## AgAsOS (P21)
r2SCAN results
dE_g/dP: -184 meV/GPa
calculated bandgap volume deformation potential α_V: 2.93 eV
hydrostatic bulk modulus: 15.9 GPa

## B2GeMgO6 (C2/c)
r2SCAN results
dE_g/dP: 31.2 meV/GPa
calculated bandgap volume deformation potential α_V: -6.01 eV
calculated dE_g^dir/d ln V: -6.93 eV
hydrostatic bulk modulus: 192 GPa

## AgF6Nb (P-31c)
r2SCAN results
dE_g/dP: -103 meV/GPa
calculated bandgap volume deformation potential α_V: 0.94 eV
calculated dE_g^dir/d ln V: 0.89 eV
hydrostatic bulk modulus: 9.1 GPa

## PdF2-type zinc(II) fluoride
r2SCAN results
dE_g/dP: 24.1 meV/GPa
calculated bandgap volume deformation potential α_V: -3.18 eV
calculated dE_g^dir/d ln V: -3.18 eV
hydrostatic bulk modulus: 132 GPa
lab value: ZnF2 (rutile, P42/mnm): bulk modulus 109.57 GPa (298 K, isothermal, Hill average of single-crystal constants, ultrasonic pulse)

## ordered Ba0.5Ca0.5Te (Pmmn)
r2SCAN+rVV10 results
dE_g/dP: -64.5 meV/GPa
calculated bandgap volume deformation potential α_V: 2.34 eV
calculated dE_g^dir/d ln V: 2.34 eV
hydrostatic bulk modulus: 36.2 GPa

## ferric iodate (P63)
r2SCAN results
dE_g/dP: -39.9 meV/GPa
calculated bandgap volume deformation potential α_V: 1.23 eV
calculated dE_g^dir/d ln V: 1.00 eV
volume scaling exponent of the magnetic moment: 0.01
hydrostatic bulk modulus: 30.7 GPa
lab value: bulk modulus 55 GPa (synchrotron powder X-ray diffraction)

## C14H8CuN8 (Cc)
r2SCAN+rVV10 results
dE_g/dP: 16.5 meV/GPa
calculated bandgap volume deformation potential α_V: -0.25 eV
calculated dE_g^dir/d ln V: -0.32 eV
hydrostatic bulk modulus: 14.9 GPa

## half-Heusler AuErSn (F-43m)
r2SCAN results
remark: 4f levels left out
dE_g/dP: 8.0 meV/GPa
calculated bandgap volume deformation potential α_V: -0.75 eV
calculated dE_g^dir/d ln V: -8.32 eV
hydrostatic bulk modulus: 93.8 GPa

## BaCu3O12Ti4 (Im-3)
r2SCAN results
dE_g/dP: 0.1 meV/GPa
calculated bandgap volume deformation potential α_V: -0.03 eV
calculated dE_g^dir/d ln V: -0.03 eV
volume scaling exponent of the magnetic moment: 0.23
hydrostatic bulk modulus: 220 GPa

## F6NbV (P-1)
r2SCAN+U results
dE_g/dP: 38.5 meV/GPa
calculated bandgap volume deformation potential α_V: -0.38 eV
calculated dE_g^dir/d ln V: 1.36 eV
volume scaling exponent of the magnetic moment: 0.00
hydrostatic bulk modulus: 10.0 GPa

## GaSe2 (P-1)
r2SCAN+rVV10 results
dE_g/dP: 111 meV/GPa
calculated bandgap volume deformation potential α_V: -1.66 eV
calculated dE_g^dir/d ln V: -1.52 eV
hydrostatic bulk modulus: 15.1 GPa

## zirconium disulphide (P63mc)
r2SCAN+rVV10 results
dE_g/dP: -143 meV/GPa
calculated bandgap volume deformation potential α_V: 4.01 eV
calculated dE_g^dir/d ln V: 3.85 eV
hydrostatic bulk modulus: 28.1 GPa
lab value: ZrS2 (P-3m1): bulk modulus 32.7 GPa (powder, synchrotron XRD without pressure medium)

## Sc2OCl2 (C2/m)
r2SCAN+rVV10 results
dE_g/dP: -16.3 meV/GPa
calculated bandgap volume deformation potential α_V: 0.52 eV
calculated dE_g^dir/d ln V: 0.64 eV
volume scaling exponent of the magnetic moment: 0.05
hydrostatic bulk modulus: 32.1 GPa

## LiLa4AuO8 (Cmmm)
r2SCAN results
dE_g/dP: 7.5 meV/GPa
calculated bandgap volume deformation potential α_V: -0.93 eV
calculated dE_g^dir/d ln V: -0.93 eV
hydrostatic bulk modulus: 123 GPa

## sodium trihydrogen selenite (P21/c)
r2SCAN results
dE_g/dP: -16.3 meV/GPa
calculated bandgap volume deformation potential α_V: 0.32 eV
calculated dE_g^dir/d ln V: 0.18 eV
hydrostatic bulk modulus: 20.0 GPa

## Ag2MgF4 (I4/mmm)
r2SCAN results
dE_g/dP: -4.0 meV/GPa
calculated bandgap volume deformation potential α_V: 0.32 eV
calculated dE_g^dir/d ln V: -0.11 eV
hydrostatic bulk modulus: 80.4 GPa

## tristrontium diarsenide (Pnma)
r2SCAN+rVV10 results
dE_g/dP: 45.6 meV/GPa
calculated bandgap volume deformation potential α_V: -1.78 eV
calculated dE_g^dir/d ln V: -1.78 eV
hydrostatic bulk modulus: 39.0 GPa

## Cs3Nb2S11 (P21/c)
r2SCAN+rVV10 results
dE_g/dP: -68.1 meV/GPa
calculated bandgap volume deformation potential α_V: 1.18 eV
calculated dE_g^dir/d ln V: 1.19 eV
hydrostatic bulk modulus: 17.4 GPa

## CrIn2O6Sc (R3)
r2SCAN+U results
dE_g/dP: 3.7 meV/GPa
calculated bandgap volume deformation potential α_V: -0.69 eV
calculated dE_g^dir/d ln V: -1.01 eV
volume scaling exponent of the magnetic moment: 0.19
hydrostatic bulk modulus: 186 GPa

## Ca4YbO(BO3)3 (Cm)
r2SCAN results
dE_g/dP: 5.3 meV/GPa
calculated bandgap volume deformation potential α_V: -0.59 eV
calculated dE_g^dir/d ln V: -1.00 eV
volume scaling exponent of the magnetic moment: 0.01
hydrostatic bulk modulus: 111 GPa

## Sr6Te5 (C2/m)
r2SCAN+rVV10 results
dE_g/dP: -18.5 meV/GPa
calculated bandgap volume deformation potential α_V: 0.57 eV
calculated dE_g^dir/d ln V: 0.66 eV
hydrostatic bulk modulus: 30.8 GPa

## ordered ScPtSb0.5As0.5 (Pm)
r2SCAN results
dE_g/dP: 52.1 meV/GPa
calculated bandgap volume deformation potential α_V: -6.54 eV
calculated dE_g^dir/d ln V: -6.54 eV
hydrostatic bulk modulus: 126 GPa

## Ba2Zn(BO3)2 (C2/m)
r2SCAN results
dE_g/dP: 63.9 meV/GPa
calculated bandgap volume deformation potential α_V: -4.43 eV
calculated dE_g^dir/d ln V: -4.43 eV
hydrostatic bulk modulus: 69.3 GPa

## Mn3O14P4Zn (P21/c)
r2SCAN+U results
dE_g/dP: -4.8 meV/GPa
calculated bandgap volume deformation potential α_V: 0.39 eV
calculated dE_g^dir/d ln V: 0.51 eV
volume scaling exponent of the magnetic moment: 0.04
hydrostatic bulk modulus: 81.6 GPa